Calculated properties

| crystal | symmetry | case | theory | remark | net magnetic moment μ [μB/atom] | experiment |
|---|---|---|---|---|---|---|
| BaCoSO | Cmcm | spins ferromagnetic | PBE | - | 0.74 | - |
| tetragonal Ru3O4 (ruthenium oxide) | #141 | cell parameters taken from Fe3O4 | PBE | - | 0.09 | - |
| monoclinic Sr4Mg3MnF16 (strontium magnesium manganese fluoride) | #8 | - | PBE+U | - | 0.21 | - |
| hexagonal CoSi2 (cobalt silicide) | #191 | - | LDA | - | 0.00 | - |
| L10 NiFe | #123 | pressurized to 5 GPa | PBEsol | - | 1.55 | Fe0.5Ni0.5 (alloy, Fm-3m) at ambient pressure: saturation moment per atom 1.65 μB (magnetisation) |
| hexagonal V3ReS4Se4 | #187 | - | r2SCAN+rVV10 | - | 0.27 | - |
| CoPd2Au2Cu | Pm | -1% biaxial strain in the (001) plane | PBEsol | - | 0.38 | - |
| rhombohedral SrCa2V2O8 (strontium calcium vanadium oxide) | #166 | - | PBE+U | - | 0.00 | - |
| tetragonal Sr2FeNbO6 (strontium iron niobium oxide) | #123 | - | r2SCAN | - | 0.47 | - |
| cubic KCrF3 | - | pressurized to 6 GPa | PBEsol | - | 0.80 | - |
| HfZrCrN3 | P3m1 | -0.75% uniaxial strain along [1-100] | r2SCAN | - | 0.00 | - |
| rhombohedral VAl3O6 (vanadium aluminum oxide) | #146 | biaxially strained by +2% in the (0001) plane | mBJ | - | 0.20 | - |
| Ba2LaRuO6 | R-3 | - | vdW-DF-cx | - | 0.30 | - |
| tetragonal Fe-Co-Pt compound Fe5Co3Pt2 | #123 | - | PBEsol | - | 1.98 | - |
| orthorhombic Fe2SiP | #26 | collinear AFM, moments changing sign from one (001) plane to the next | PBE | - | 0.00 | - |
| L21 Co2MnGa | - | - | WC | - | 1.02 | saturation moment per atom 1.018 μB (single crystal, 5 K, SQUID magnetometry) |
| half-Heusler DyPtBi | - | biaxially strained by -2.25% in the (001) plane | PBE | doubtful: the cells may be in different spin or electronic states, so their differences needn't come from the stated change | 1.59 | - |
| WFe | Cmmm | -1.2% biaxial strain in the (001) plane | PBEsol | - | 0.00 | - |
| monoclinic RbCoGe3O8 | #5 | - | r2SCAN | - | 0.00 | - |
| tetragonal VTaO4 (vanadium tantalum oxide) | #119 | biaxially strained by -2% in the (110) plane | PBE | - | 0.32 | - |
| MnTiCl6 (manganese titanium chloride) | - | two-dimensional crystal, ε_biax = -2.4% in plane | PBEsol | - | 0.62 | - |
| Bh-ordered CoPt | - | pressurized to 8 GPa | PBEsol | - | 1.09 | CoPt (tetragonal, P4/mmm) at ambient pressure: saturation moment per atom 1.18 μB |
| KV2F7 | Cmmm | - | r2SCAN | - | 0.00 | - |
| tetragonal CsLaCrO4 (cesium lanthanum chromium oxide) | #129 | - | PBE+U | - | 0.00 | - |
| PdNi9Al2 | P4/mmm | -3% biaxial strain in the (001) plane | WC | doubtful | 0.22 | - |
| Ti2VS4Se2 | - | two-dimensional crystal, cell parameters taken from Hf2VS4Se2 | PBE | - | 0.12 | - |
| orthorhombic Fe-Co-Pt compound Fe3Co2Pt | #65 | - | PBE | - | 2.07 | - |
| VAs3O9 | Cc | - | PBE+U | - | 0.00 | - |
| VSSe | - | two-dimensional crystal | PBEsol | - | 0.26 | - |
| cubic Fe4N (iron nitride) | #215 | - | PBEsol | - | 1.41 | Fe4N (cubic, Pm-3m): saturation moment per atom 1.78 μB (low temperature) |
| CdMnS2 | P3m1 | on the lattice of CdMnSe2 | PBE+U | - | 1.25 | - |
| BaMnSb2 | I4/mmm | +1.5% uniaxial strain along [001], other dimensions held | PBEsol | - | 0.00 | - |